Crystal	Space group	System	Method	Remark	Result	observed
Tc3Ni intermetallic	No. 194	-	r2SCAN meta-GGA	-	calculated density 11.11 g/cm³; E_hull (compound itself excluded from the hull) -63 meV/atom; cohesive energy E_c 5.97 eV atom⁻¹; DOS at E_F 0.51 per eV per atom	-
calcium rhodium iridium oxide Ca2RhIrO6	No. 12	u: 1.0, j: 0.1, double counting: fixed, bands: r2scan, kelvin: 600	r2SCAN+DMFT at 600 K with U = 1 eV, J = 0.1 eV and a fixed double counting	-	DMFT magnetic-ion character of the band-edge states (lesser of the two edge values, 0 if there is no gap or a broad band defines it) 0.00 %	-
europium zinc germanide EuZnGe	No. 194	(0001) slab	r2SCAN meta-GGA	-	WF 1.97 eV	-
C4H7O4N7	No. 2	-	r2SCAN+rVV10	-	calculated density 1.79 g/cm³; E_hull (compound itself excluded from the hull) 484 meV/atom; cohesive energy E_c 4.31 eV atom⁻¹	-
xenotime YPO4	No. 141	-	derived from our DFT code (r2SCAN) and from AFQMC on cohesion (with the RPA's size correction)	-	volume-normalised AFQMC cohesive energy 0.5416 eV/Å³	-
β-B2O3	No. 36	-	diffusion Monte Carlo on cohesion (with LDA's fixed nodes)	-	DMC cohesive energy 6.69 eV atom⁻¹	B2O3 (phase not stated): cohesive energy = 3145.7 kJ/mol, or 6.5206 eV per atom (298 K, enthalpy of atomisation at 298.15 K)
(111)-oriented antifluorite Rb2O surface	-	-	r2SCAN meta-GGA	-	ionization potential (IP) 1.70 eV	-
C22F14	No. 12	-	G0W0@r2SCAN, before the exciton	-	one-shot GW bandgap before subtracting the exciton binding energy 4.41 eV	-
(20-1)-oriented B4C surface	No. 8	-	r2SCAN+rVV10	may be polar	surface energy γ 3.14 J/m2	-
CsCrN2	Fd-3m	(110) surface	r2SCAN meta-GGA	-	surface energy γ 0.61 J/m2	-
(010)-oriented D0a TiCu3 surface	-	-	r2SCAN meta-GGA	-	WF 4.55 eV	-
cesium telluride Cs2Te2	No. 55	-	r2SCAN meta-GGA	-	calculated density 4.71 g/cm³; E_hull (compound itself excluded from the hull) -33 meV/atom; cohesive energy E_c 2.56 eV atom⁻¹	-
K2NaSb	P63/mmc	-	derived from VASP (r2SCAN) and from the RPA on formation and cohesion (on r2SCAN's orbitals)	-	absolute difference between the RPA and DFT formation energies 0.032 eV atom⁻¹	-
palladium gold germanide Pd6Au5Ge	No. 71	(011) slab	r2SCAN meta-GGA	-	surface energy γ 1.30 J/m2	-
Sb2TeSe2	No. 12	-	r2SCAN+rVV10	-	shear modulus 17 GPa; elastic modulus (E) 42 GPa	-
ZrWO4	P2/c	-	r2SCAN meta-GGA	-	formation energy from the elements -2.72 eV atom⁻¹	-
barium neodymium nickel oxide BaNd2NiO5	No. 71	-	r2SCAN+U	-	K_0 132 GPa	-
yttrium indium oxide Y3InO6	No. 148	-	r2SCAN meta-GGA	-	calculated density 5.48 g/cm³; E_hull (compound itself excluded from the hull) 9 meV/atom; cohesive energy E_c 6.54 eV atom⁻¹	-
Cu2GaBS4	No. 121	-	HSE06 hybrid DFT	-	calculated smallest valence-to-conduction band separation at the same k-point 1.90 eV; calculated SOC-corrected band gap 1.89 eV	-
chromium titanium oxide CrTi2O5	No. 2	-	r2SCAN+U	-	stabilization energy of the best altermagnetic state over the best non-altermagnetic state -55.2 meV per magnetic atom	-
UMg3Ni8	R3m	no spin	r2SCAN meta-GGA	-	volume 13.2 Å³/atom	-
monoclinic K2TeCl6	-	-	r2SCAN+rVV10	-	volume 28.4 Å³/atom	K2TeCl6 (Fm-3m): volume = 28.96 Å³/atom (diffraction)
C15 TiCo2	Fd-3m	-	r2SCAN meta-GGA	-	shear modulus 80 GPa; elastic modulus (E) 208 GPa	-
strontium arsenide Sr3As4	No. 43	-	evGW0 from r2SCAN	-	minimum direct band gap (evGW0) 1.69 eV	-
Nb4FeP	P4/mcc	(101) surface	r2SCAN meta-GGA	-	surface energy γ 2.28 J/m2	-
lanthanum nitride LaN2	No. 15	-	r2SCAN+rVV10	-	volume 14.5 Å³/atom	-
sodium chloride NaCl	No. 194	(11-20) slab	r2SCAN meta-GGA	-	surface energy γ 0.20 J/m2	NaCl (phase not stated): surface energy = 0.3 J/m² (single crystal, 77 K, fracture surface energy, in liquid N2, cleavage fracture)
hafnium indium carbide Hf3InC	No. 221	-	r2SCAN meta-GGA	-	shear modulus 83.1 GPa; elastic modulus (E) 211 GPa	-
palladium phosphide PdP2	No. 15	(111) slab	r2SCAN meta-GGA	-	surface energy γ 1.31 J/m2	-
GeV3O9	No. 9	-	r2SCAN+U	-	calculated density 3.24 g/cm³; E_hull (compound itself excluded from the hull) 56 meV/atom	-
c-Zr3N4	No. 220	-	r2SCAN meta-GGA	-	K_0 194 GPa	bulk modulus = 219 GPa (cubic (c-Zr3N4))
NbW4 intermetallic	No. 12	-	r2SCAN+rVV10	-	magnetic moment per atom 0.00 Bohr magnetons per atom	-